formula	symmetry	system	functional	remark	result	expt.
V3Ga2N	P4132	Cl substituting for N, 1 in 4	r2SCAN+SOC	-	mean density of states in a window of roughly ±0.4 eV centred on EF 0.662 states/eV per atom	-
P2S6SbTl	No. 4	Se at the S position (site 4 of 6), 1 in 24	HSE06 hybrid DFT	-	calculated maximum bandgap in the neighbourhood of the Fermi energy 2.761 eV; calculated occupied-unoccupied gap 2.761 eV	undoped P2S6SbTl (P21): band gap 2.34 eV (powder, diffuse reflectance)
CdZn2STe2	Imm2	(100) surface, 12.6 Å film	HISS+SOC	-	calculated minimum direct energy gap 2.411 eV	-
Br4Cs2Mg	No. 139	-	DFT-LDA	-	incompressibility 23 GPa	-
AuInMg	No. 216	Ag at the In position, 1 in 16	r2SCAN+D3(BJ)	doubtful	energy of substitution 0.79 eV	-
Ir4Mg	-	(110) surface slab, about 13 Å thick ({210} on the underlying cubic axes)	DFT (PBEsol)	-	cell parameter a 3.846 Å; b-axis length 8.609 Å; average nearest-neighbor distance ⟨dNN⟩ 2.596 Å; out-of-plane distance between the outermost atoms 11.58 Å	-
Li2NiO3	No. 12	-	DFT (PBEsol)	-	calculated energy band gap 0.97 eV	-
IrPTe	Pmn21	(100) surface, 9.6 Å film	TM	-	E_vac − EF 4.83 eV	-
FePt4Pd4	I4/mmm	-	PBEsol+DMFT	-	largest paramagnetic-state d-shell local moment at long times 2.970 Bohr magnetons; largest instantaneous d-electron local moment 3.099 Bohr magnetons	-
(10-10) In2MgRh3 surface	No. 164	15.5 Å film	HSE06 hybrid DFT	-	E_vac − EF 4.26 eV	-
AlBaPdZn	No. 160	neutral antisite Pd on the Al sublattice, 32-atom cell	optB88-vdW	-	mean density of states in a window of roughly ±0.4 eV centred on EF 0.683 states/eV per atom	-
(110) InRu2Ta surface	No. 225	8.9 Å film	HSE06 hybrid DFT	-	calculated energy band gap 0.00 eV	-
As2Na2Th	No. 164	neutral vacant Na site, 45-atom cell, from the pure elements	r2SCAN+D4	-	ΔEf 1.96 eV	-
As3Ga6P2Sb	No. 25	Cd at the Ga position (site 1 of 4), 1 in 12	PET-MAD-S 1.6 (machine-learned potential)	-	energy of substitution 0.94 eV	-
Se3Te4Y8Zn	No. 166	-	DFT (PBEsol)	-	mean density of states in a window of roughly ±0.4 eV centred on EF 0.461 states/eV per atom	-
Al2Si2Sr3	No. 12	Cd at the Al position, 1 in 10	r2SCAN meta-GGA	-	energy of substitution 0.25 eV	-